Calculated properties

With HSE06@PBE, we obtain for ordered Mg0.5Zn0.5Se (space group P3m1, No. 156) ([0001] axis strained uniaxially by +1.5%) a theoretical electronic band gap of 2.6 eV. Calculations on KrF3 (space group P2_1/c, No. 14) (pressurized to 0.5 GPa) with r2SCAN+D3(BJ) yield a longest F–neighbour distance in the first coordination sphere of 1.900 angstrom and a ΔV/V of -3.132 %. With PBEsol+DMFT, we obtain for Sc2ZrTiCo4 (space group P4/mmm) (+1.2% biaxial strain in the (100) plane) a long-time d-shell moment in the paramagnet (maximum over sites) of 0.420 μB, a maximum instantaneous local moment of a d shell of 1.625 μB and a quasiparticle mass renormalization of 1.698. Calculations on alpha-PbO2-type SnO2 (space group Pbcn) (-4.5% biaxial strain in the (100) plane) with SOGGA yield a V/N of 11 Å3/atom. Measurements on unstrained SnO2 (P42/mnm) find a volume of 11.92 Å³/atom (diffraction). Calculations on GaPtNb (space group P-62m, No. 189) with PET-OMAD-S (machine-learned potential) yield a formation enthalpy of -0.6 eV/atom. Calculations on Al2InNAsP (space group Pm, No. 6) with r2SCAN+rVV10 yield a R(589 nm) of 25.99 %, a refractive index n (λ = 589 nm) of 3.056, an imaginary refractive index (589 nm) of 0.255, a refractive index n (λ = 193 nm) of 1.816 and an imaginary refractive index (193 nm) of 2.351. Calculations on Fe3Ir4V (space group I4/mmm, No. 139) with GGA-PBEsol (remark: not the ground state; doubtful: it relaxed to a cell whose proportions differ from the given one's by over 8%) yield a V/N of 13 Å3/atom. With HSEsol, we obtain for TaZrK2O6 (space group Fm-3m, No. 225) ((001) plane strained biaxially by +2.25%) a theoretical electronic band gap of 0.0 eV. Calculations on Si5NbAl2C4 (space group P3m1, No. 156) with GGA-PBEsol yield a formation enthalpy of 0.2 eV/atom. With MACE-MPA-0 (machine-learned potential), we obtain for Sn2MgPbS4 (space group Cmmm, No. 65) a lowest zone-centre optic mode frequency (negative when imaginary) of 33.67 1/cm. With PET-OMat-S (machine-learned potential), we obtain for PtCuAl2 (space group Cmme) a formation enthalpy of -0.6 eV/atom. With r2SCAN+D3(BJ), we obtain for AuCl3 (auric chloride) (space group P2_1/c, No. 14) (pressurized to 1.5 GPa) a theoretical electronic band gap of 1.4 eV.